DFT results

PBEsol gives the (001) surface of zirconium selenide (Zr₅Se₄) in #87 (7.2 Å thick film) a specific surface energy of 1.41 J m⁻².
PET-OMat-S (machine-learned potential) predicts that Ta10Nb3 in P-1 has a formation enthalpy of 0.00 eV per atom.
HSE06 gives Mn₂Fe₃Pd intermetallic in #12 a total magnetic moment per atom of 2.74 μB/atom.
r2SCAN+D4 predicts that neutral V_Se (4-fold site) in sodium aluminum selenide (NaAlSe₂) in #12 (vs. pure elements, 32 atoms/cell) (remark: doubtful: it includes the strain energy of another functional's geometry) has a formation enthalpy of 3.33 eV.
HSE06 predicts that PrAuAl intermetallic in #62 has a DOS within ~0.4 eV of EF of 0.511 states/eV per atom, a spin polarization ratio near the Fermi energy of -8.59 % and a largest atomic spin magnetic moment of 2.070 μB.
DD-r2SCANH predicts that strontium indium gallium sulfide (Sr₂In₃GaS₈) in #16 has a strong-absorption edge at α = 10 × 10⁴ cm⁻¹ of 4.623 eV, a 589 nm reflectivity of 14.94 %, an index of refraction n for 589 nm light of 2.260, an Im(ñ) at 589 nm of 0.000, an index of refraction n for 193 nm light of 2.632 and an Im(ñ) at 193 nm of 1.299.
Experimentally, undoped CdSnO3 (ilmenite, R-3) has a band gap of 3.07 eV. r2SCAN predicts that Zr_Cd in ilmenite cadmium metastannate (1/8 substitution) has a computed largest Eg near the Fermi energy of 1.671 eV and a computed occupied-unoccupied gap of 0.000 eV.
As measured, LiLa2O3H (Immm) has a = 3.572, b = 3.764, c = 12.979 Å (on the paper's own axes). r2SCAN predicts that LiLa2O3H in Immm has a lattice parameter a of 3.570 Å, a lattice parameter b of 3.770 Å and a length of lattice vector c of 12.90 Å.
rVV10 predicts that the (100) surface of calcium manganese iridium germanide (CaMnIrGe₂) in #119 (8.0 Å thick film) (remark: doubtful: it includes the strain energy of another functional's geometry) has a specific surface energy of 1.42 J m⁻².
HSE12s gives the (010) surface of vanadium silicide (V₅Si) in #65 (18.3 Å thick film) (remark: doubtful: it includes the strain energy of another functional's geometry) a specific surface energy of 3.25 J m⁻².
r2SCAN gives CoMnVS4 in Cm (remark: doubtful) a bulk modulus B0 of 62 GPa.
MS0 gives neutral V_As (site 3 of 4) in indium aluminum arsenide (InAl₅As₆) in #146 (supercell of 24 atoms) a computed occupied-unoccupied gap of 0.000 eV.
optPBE-vdW predicts that BaBi2O6 in Fddd has an electron effective mass m* of 0.43 m0.
MACE-MPA-0 (machine-learned potential) predicts that Cl substituting for Se (site 1 of 2) in Pb7S2Se3Te2 in P-1 (1 in 6) has a substitution energy of -0.64 eV.
mTASK predicts that neutral Liᵢ in potassium barium vanadium fluoride (KBaVF₆) in #156 (supercell of 27 atoms) has a net μ_spin per cell of 7 μB and a largest atomic spin magnetic moment of 2.422 μB.
r2SCAN+rVV10 gives neutral V_Co in Fe₂Co intermetallic in #139 (Co-rich case, periodic cell with 27 atoms) (remark: doubtful: it includes the strain energy of another functional's geometry) a formation enthalpy of 2.46 eV.